| Formula | Symmetry | Case | experiment | Method | Result |
|---|---|---|---|---|---|
| cubic CuO (copper(II) oxide) | #216 | - | CuO (C2/c): shear modulus = 47 GPa (polycrystal, measured elastic data extrapolated to full density), Young's modulus = 125 GPa (polycrystal, measured elastic data extrapolated to full density) | GGA-PBEsol | average DOS within approximately ±0.2 eV of the Fermi level 1.155 states/eV per atom; mean carrier speed at the Fermi energy 2.812 10⁵ m/s; GH 16.94 GPa; Hill-averaged Young's modulus 49.07 GPa; energy relative to the P42/mmc phase 162.4 meV per atom |
| CaF2-type nickel disilicide | - | -1% uniaxial strain along [110] | - | r²SCAN | average DOS within approximately ±0.2 eV of the Fermi level 0.271 states/eV per atom; mean carrier speed at the Fermi energy 6.687 10⁵ m/s |